formula	space group	case	method	remark	result	experiment
In<sub>5</sub>N<sub>2</sub>P<sub>3</sub>	Imm2, no. 44	(100) facet, 5.8 Å slab	DFT (PBEsol)	-	electron affinity 4.41 eV	-
CaZn2P2	P-3m1	(11-20) surface, 8.0 Å film	LAK	-	ionisation energy 4.49 eV	CaZn2P2 (P-3m1): ionisation energy = 5 eV (powder, photoelectron yield spectroscopy)
Pt<sub>2</sub>Ni<sub>3</sub>	C2/m, no. 12	(001) facet, 4.1 Å slab	MEAM (force field)	-	surface formation energy 2.01 J/m²	-
Li<sub>2</sub>Ag	R3m, no. 160	(11-20) facet, 7.4 Å slab	DFT (PBE)	-	calculated energy gap 0.00 eV	-
YNi<sub>2</sub>B<sub>2</sub>C	I4/mmm, no. 139	(100) facet, 3.5 Å slab	r2SCAN meta-GGA	-	electronic DOS in a window of about ±0.2 eV centered on the Fermi energy 0.500 states/eV per atom	-
fluorite-type NiSi<sub>2</sub>	-	(111) facet, 9.3 Å slab	DFT (PBEsol)	-	surface formation energy 1.22 J/m²	-
Cu<sub>3</sub>ZnO<sub>4</sub>	Pmmm, no. 47	-	DFT-LDA	-	calculated energy gap 0.00 eV	-
BaSrHf2O6	I-42m	-	DFT (PBEsol)	-	effective mass of electrons 0.64 mₑ	-
PbGeC<sub>2</sub>	P3m1, no. 156	point defect V<sub>Ge</sub><sup>0</sup> (site 2 of 2), 32 atoms per supercell	DFT (PBEsol)	-	average displacement of first-nearest-neighbor atoms away from the defect site 0.254 Å; max. displacement of host atoms 0.406 Å	-
Hf<sub>3</sub>TiNb<sub>2</sub>N<sub>6</sub>	C2/m, no. 12	(100) facet, 13.4 Å slab	RPBE	doubtful: it includes the strain energy of another functional's geometry	surface formation energy 1.13 J/m²	-
MnCrFe<sub>8</sub>B<sub>4</sub>Si<sub>2</sub>	I4/m, no. 87	-	TPSS	-	magnetization M 0.93 μB/atom	-
LaPtGe	I4<sub>1</sub>md, no. 109	-	SevenNet-l3i5 (machine-learned potential)	-	mean atomic volume 23.4 Å³/atom	-